Simulation summary

In3GaAl2As6 (space group Pm) / revPBE+D3(BJ) (remark: doubtful: it includes the strain energy of another functional's geometry) / heat of formation: -0.22 eV atom⁻¹
GeSe, S substituting for Se in a sheet, 1 in 18 / HSE / ionization potential (IP): 4.88 eV
Si3H, two-dimensional crystal, outermost H replaced by Br / GGA-PBEsol / conduction band minimum below the vacuum level: 4.59 eV
awaruite (Ni3Fe), (111) facet, 4.0 Å slab / vdW-DF-C09 / computed band gap: 0.00 eV
Fe3NiP2 (space group Pmn21) / MACE-MPA-0 (machine-learned potential) / heat of formation: -0.48 eV atom⁻¹
ordered W0.25Mo0.75S1.25Se0.75 (space group Pm) / PBE+D3(BJ) / computed band gap: 0.74 eV
TiVS4 (space group P-3m1), neutral V vacancy, under -2.4% of biaxial strain in the (0001) plane, 24-atom cell / r2SCAN+rVV10 / electronic density of states near the Fermi level (within about 0.4 eV): 0.382 states/eV per atom
3R-MoS2 (space group R3m), sheet, 2 layers / MACE-MPA-0+D3(BJ) (machine-learned potential) / cleavage energy Ecl: 0.62 J m-2
LiGaO2 (space group Pna21), (100) surface, 5.4 Å film / HSE / computed band gap: 5.05 eV; vs measured: bulk LiGaO2 (Pna21): band gap 5.6 eV (powder, optical band gap)
rhombohedral CdZnTe2 (space group R3m, No. 160), B on the Zn site, 1 in 7 / GGA-PBE / a-axis length: 4.495 angstrom / c-axis length: 22.16 angstrom / mean distance between the dopant and its 4 nearest neighbours: 2.391 angstrom / lattice volume change on a per-atom basis: -1.690 %
YB2C2 (space group P4/mbm), S_B center, on 1 of 16 sublattice sites / GGA-PBEsol / a-axis length: 5.342 angstrom / c-axis length: 3.555 angstrom / mean distance between the dopant and its 3 nearest neighbours: 1.761 angstrom / lattice volume change on a per-atom basis: 2.326 %
ordered Sn0.5Si1.5Ge3Pb (space group P31m), In_Pb center, on 1 of 6 sublattice sites / r²SCAN / a-axis length: 7.149 angstrom / c-axis length: 6.930 angstrom / mean distance between the dopant and its 4 nearest neighbours: 2.586 angstrom / lattice volume change on a per-atom basis: -0.789 %
Zn6SeS2Te3 (space group P31m) / r2SCAN+D4 (remark: doubtful: it includes the strain energy of another functional's geometry) / ΔH_mix relative to Zn2SeTe (P3m1) and Zn2STe (P3m1): -1.312 meV/atom
MgCuAl2, (001) surface slab, ~7 Å thick, outermost Al replaced by Si / GGA-PBEsol (remark: doubtful) / electronic density of states near the Fermi level (within about 0.2 eV): 0.199 states/eV per atom
diiron arsenide (space group P4/nmm), (100) facet, 3.6 Å slab / GGA-PBEsol / ⟨dNN⟩: 2.358 angstrom / separation of the film's two opposite outermost atomic planes: 2.645 angstrom / shortest interatomic distance: 2.289 angstrom
BaCO3 (space group C2/m), (100) surface, 6.7 Å film / GGA-PBE (remark: doubtful: it includes the strain energy of another functional's geometry) / surface energy σ: 0.31 J m-2
ordered PbHf0.5Ti0.5O3 (space group Pmm2) / GGA-PBEsol / computed width of the largest electronic gap close to EF: 2.261 eV / computed electronic gap between occupied and empty levels: 2.261 eV
W3AlMo2N6 (space group Cm) / GGA-PBE / heat of formation: -0.35 eV atom⁻¹
15R-zinc sulfide / GGA-PBEsol / a-axis length: 3.787 angstrom / c-axis length: 46.48 angstrom / ρ: 4.205 g cm⁻³ / ⟨dNN⟩: 2.320 angstrom / shortest interatomic distance: 2.319 angstrom; vs measured: a = 3.82, c = 46.8 Å (15R, hexagonal axes); ZnS (wurtzite, P63mc): density 4.075 g/cm³
PTaC2 (space group R3m), (11-20) surface, 15.2 Å film / PET-OMAD-S (machine-learned potential) (remark: doubtful: the cells may differ in a second way, such as a distortion that only some of them made, so their differences needn't come from the stated change) / surface energy σ: 1.61 J m-2
WSiC2 (space group R3m) / SevenNet-l3i5 (machine-learned potential) / elastic constant C44: 46.69 GPa / Poisson's ratio (Hill): 0.365
In2AlSb3 (space group P3m1), (11-20) facet, 9.1 Å slab / GGA-PBE (remark: doubtful: it includes the strain energy of another functional's geometry) / surface energy σ: 0.40 J m-2
ordered Ge0.5Si0.5O2 (space group Cmmm), (100) facet, 6.1 Å slab / HSE06@PBE / computed smallest valence-to-conduction band gap at the same k-point: 5.121 eV
γ-aluminum hydride, (010) facet, 11.0 Å slab / GGA-PBEsol / computed smallest valence-to-conduction band gap at the same k-point: 2.807 eV; vs measured: bulk AlH3 (R-3c): optical gap 3.72 eV (powder, UV-vis diffuse reflectance absorption edge)
rock-salt scandium monoselenide (space group Fm-3m) / GGA-PBEsol / electronic density of states near the Fermi level (within about 0.2 eV): 0.587 states/eV per atom / mean Fermi velocity ⟨vF⟩: 6.721 10⁵ m/s
CoNiGeSi (space group P21), (100) facet, 13.5 Å slab / PW91 / workfunction: 4.62 eV
Bi2GaSbTe6 (space group Cm) / r²SCAN (remark: doubtful: the cell and its end members may not have kept one structure) / ΔH_mix relative to BiSbTe3 (C2/m) and BiGaTe3 (C2/m): 6.234 meV/atom
PtCoOSe (space group R3m) / PET-OMAD-S (machine-learned potential) / Hill shear modulus: 29.12 GPa / modulus of elasticity (Hill average): 82.51 GPa / elastic constant C11: 190.5 GPa / elastic constant C12: 107.8 GPa / elastic constant C13: 123.1 GPa / elastic constant C33: 559.1 GPa
Li2CuSn (space group F-43m), Ni_Cu center, 25% Ni substitution / GGA-PBEsol (remark: doubtful) / electronic density of states near the Fermi level (within about 0.4 eV): 0.341 states/eV per atom
LaRu2Cd2B (space group P4/mmm), Ir_Ru center, on 1 of 8 sublattice sites / r²SCAN / substitutional energy: -0.81 eV
SrCuZnGe2 (space group I-4m2) / GGA-PBEsol / atomic volume: 18.6 Å3/atom
L12 scandium trialuminide, (111) facet, 14.1 Å slab / GGA-PBEsol / surface energy σ: 1.37 J m-2